Calculated properties

Q: What does r²SCAN give for the (100) facet of niobium tungsten silicide NbWSi₄ (space group Cmmm, orthorhombic) (4.6 Å film)?
A: The work function is 4.30 eV.

Task: estimate the PBE+D3(BJ) result for the (100) surface of AlGaN2 (space group P-4m2) (11.0 Å film).
Answer: ionisation energy 5.58 eV

As measured, undoped YNbO4 (C2/c) has an optical gap of 4.3 eV (luminescence excitation spectrum).
Task: estimate the GGA-PBEsol result for a neutral O vacancy (4-fold site) in fergusonite YNbO4 (space group C2/c) (24-atom cell).
Answer: calculated maximum bandgap in the neighbourhood of the Fermi energy 2.497 eV and calculated HOMO-LUMO gap 0.841 eV

Q: What does GGA-PBE give for the (100) surface of SnGeO4 (space group Pmn21) (6.1 Å film) (remark: doubtful: it includes the strain energy of another functional's geometry)?
A: The γ_surf is 1.10 J/m2.

Q: What does DFT-LDA give for the (010) C54 TiSi₂ surface (8.3 Å film)?
A: The γ_surf is 2.27 J/m2.

Q: What does GGA-PBE give for the titanium vanadium silicide TiVSi₄ (space group Amm2, orthorhombic)?
A: The electronic density of states near the Fermi level (within about 0.4 eV) is 0.498 states/eV per atom.

Task: estimate the AM05 result for a neutral interstitial Cu atom (Cuᵢ) in Hf₃S₄Se₂ (space group P3̄m1, trigonal) (36-atom cell) (remark: doubtful).
Answer: cell spin magnetic moment 0.062 μ_B and maximum spin magnetic moment on a single atom 0.007 μ_B

Task: estimate the GGA-PBE result for the (101̄0) Ti₂AlC MAX phase surface (10.6 Å film).
Answer: average nearest-neighbor distance ⟨dNN⟩ 2.257 Å, film thickness (nucleus to nucleus) 9.266 Å and smallest interatomic separation 2.039 Å

Task: estimate the r2SCAN+D3(BJ) result for a 2D sheet of ordered In₀.₅Ga₀.₅Se (space group P6₃mc, hexagonal) (1 layer) (remark: doubtful: it includes the strain energy of another functional's geometry).
Answer: formation energy per atom -0.60 eV per atom

Q: What does HSEsol give for the (010) B₃SbAs₂ surface (space group Imm2, orthorhombic) (5.2 Å film)?
A: The calculated band gap is 0.00 eV.

Q: What does r²SCAN give for a 2D sheet of In₂SbBi?
A: The work function is 4.82 eV.

Task: estimate the DFT-LDA result for a neutral interstitial H atom (Hᵢ) in manganese zirconium oxide MnZrO₃ (space group R3̄, rhombohedral) (40-atom cell).
Answer: cell spin magnetic moment 1 μ_B and maximum spin magnetic moment on a single atom 4.690 μ_B

Task: estimate the SevenNet-l3i5 (machine-learned potential) result for the Ti-W compound TiW₂ (space group Fmmm, orthorhombic).
Answer: cell volume per atom 16.1 Å³ per atom

Q: What does PBE+D3(BJ) give for a 2D sheet of vulcanite (CuTe) (3 layers)?
A: The electronic density of states near the Fermi level (within about 0.2 eV) is 0.366 states/eV per atom.

Measurements on PbF2 (Pnma) find a = 6.447, b = 3.902, c = 7.651 Å (cotunnite (alpha), powder, 300 K, Pnma setting, x-ray diffraction, on the paper's own axes) and a density of 8.24 g/cm³ (α, orthorhombic).
Q: What does GGA-PBEsol give for α-PbF₂ (space group Pnma, orthorhombic)?
A: The cell parameter a is 6.394 Å, the unit cell dimension b is 3.857 Å, the length of lattice vector c is 7.651 Å, the theoretical density is 8.631 g/cm3, the average nearest-neighbor distance ⟨dNN⟩ is 2.415 Å and the smallest interatomic separation is 2.402 Å.

Task: estimate the SevenNet-l3i5 (machine-learned potential) result for N incorporated on the O sublattice (NO) (next to 2 Nb) in tantalum niobium oxide TaNbO₅ (space group P2/m, monoclinic) (1 in 20).
Answer: substitution energy E_sub 4.16 eV